compound, space group, case, functional, remark, result, observed
ordered Sn0.5Si0.25Ge0.25O2, Immm, -, PBE, -, average nearest-neighbor distance around Si (CN = 6) 1.841 Å, -
YScN2, Cm, "neutral Sc-on-Y antisite (site 3 of 3), 36-atom cell", PBEsol, -, mean outward displacement of first-shell atoms from the defect site -0.068 Å; maximum host-atom displacement 0.079 Å, -
Mg2CdZn3O6, R3, -, vdW-DF2, -, theoretical band gap E_g 1.30 eV, -
ordered Cd0.2Hg0.8Te, Cm, "Sb_Te center (site 4 of 5), 1 out of 15", PET-OMAD-S (machine-learned potential), -, energy of substitution 0.78 eV, -
hexagonal yttrium oxide (11-20), P-3m1, 11.0 Å thick film, revPBE, -, electron affinity (EA) 1.43 eV, Y2O3 (Ia-3): electron affinity 1.84 eV
YbZrSi2, Amm2, -, PBE, -, a-axis length 3.742 Å; b 4.094 Å; c-axis lattice parameter 10.39 Å; volumetric mass density 6.686 g/cm^3; average distance from each atom to its closest neighbor 2.640 Å; minimum interatomic distance 2.449 Å, -
InGaAlAs3, P1, "In_Ga (q = 0) center (site 2 of 2), 24-atom supercell, referenced to the pure elements", revPBE, doubtful: it includes the strain energy of another functional's geometry, formation energy 0.37 eV, -
GeCSn14, F-43m, -, LDA, doubtful: it includes the strain energy of another functional's geometry, alloy formation enthalpy from the P-43m parent compounds GeSn7 and CSn7 13.70 meV/atom, -
BaLi2GeS4 (100), I-42m, 6.7 Å thick film, r²SCAN, -, ionization energy 6.39 eV, -
monoclinic Cr3Se4 (001), -, 11.4 Å thick film, PBEsol, doubtful: it includes the strain energy of another functional's geometry, specific surface energy 1.23 J/m2, -
iron rhodium (FeRh), -, "(110)-cut slab, ca. 10 Å thick, outermost iron exchanged for aluminum", PBEsol, -, DOS within ~0.2 eV of E_F 0.793 states/eV per atom; spin polarisation near the Fermi level -45.37 %; largest on-site spin moment 3.131 μ_B, -
HfNbAlC, P-3m1, "Zr substituting for Hf, 1 in 8", PBEsol, -, DOS within ~0.4 eV of E_F 0.347 states/eV per atom, -
Ga3PAsSb, P3m1, -, PBE, -, wavenumber of the lowest-lying optical phonon at the Brillouin zone centre (negative if imaginary) 42.93 cm-1, -
MoSi2-type FeAl2, I4/mmm, "(100) surface, 8.9 Å film", MACE-MPA-0 (machine-learned potential), -, specific surface energy 2.03 J/m2, -
palladium (Pd), -, "N_i (q = 0) center, 27-atom supercell, referenced to the pure elements", PBE, -, formation energy 1.47 eV, -
BiSb3Se3Te3, Cm, "V_Sb (q = 0) center (site 1 of 3), 30-atom supercell, referenced to the pure elements", revPBE+D3, -, formation energy 2.24 eV, -
PbSnSSe (11-20), R3m, 4.3 Å thick film, r²SCAN+rVV10, doubtful: it includes the strain energy of another functional's geometry, specific surface energy 0.29 J/m2, -
RuCo2NiSi8, Cmmm, -, PET-OMat-S (machine-learned potential), -, compression modulus 159 GPa, -
CrSi2-type tantalum digermanide, -, -, PBEsol, -, average volume per atom 15.8 Å^3/atom, volume 15.79 Å³/atom (diffraction)
rock-salt ScN, Fm-3m, "Ti substituting for Sc, 3.7% Ti", optB88-vdW, -, theoretical electronic gap between occupied and empty levels 0.000 eV, -
3C-silicon carbide, F-43m, "In_Si center, 1 out of 16", PBE+D3(BJ), doubtful, M_tot per cell 0.281 μ_B; largest on-site spin moment 0.028 μ_B, -
Ge2Sb2S5, P-3m1, "2D sheet, 2-layer slab", r²SCAN+rVV10, -, ionization energy 5.42 eV, -
PbSiGe2, P3m1, "(11-20) surface, 4.1 Å film", optB88-vdW, -, DOS within ~0.2 eV of E_F 0.617 states/eV per atom, -
ordered GaSb0.5As0.5, P4mm, "2D sheet, 1L nanosheet", LDA, doubtful: it includes the strain energy of another functional's geometry, heat of formation 0.13 eV atom⁻¹, -
β-Mg2P2O7, C2/m, "Ge substituting for P, 25% Ge", PBE+D3, -, M_tot per cell 1 μ_B; largest on-site spin moment 0.225 μ_B, -
wurtzite magnesium telluride (11-20), -, 11.5 Å thick film, PBE, -, average distance from each atom to its closest neighbor 2.771 Å; z_max − z_min of the slab's atomic positions 9.557 Å; minimum interatomic distance 2.731 Å, -
GaAl2Sb2As, P3m1, "neutral Ga interstitial, 24-atom cell", PBEsol+D3(BJ), doubtful, M_tot per cell 0.000 μ_B; largest on-site spin moment 0.000 μ_B, -
Cu3Se2, P-421m, "(100) surface, 9.4 Å film", vdW-DF-C09, -, WF 5.59 eV, -
ZnO, F-43m, "Al substituting for Zn, 1 in 16", PBE, -, a-axis length 4.624 Å; average distance from the impurity site to the 4 nearest atoms 1.812 Å; volume change per atom -0.324 %, -
HfSSe, P-6m2, "Cl substituting for Se, 1 in 8", r²SCAN+rVV10, doubtful: it includes the strain energy of another functional's geometry, energy of substitution -0.96 eV, -
frankdicksonite (barium fluoride), -, "Pb_Ba center, 1 out of 8", r²SCAN, -, energy of substitution 4.95 eV, -
K2BiAsSnS6, P3, -, RPBE, -, average electron effective mass 0.80 m_e, -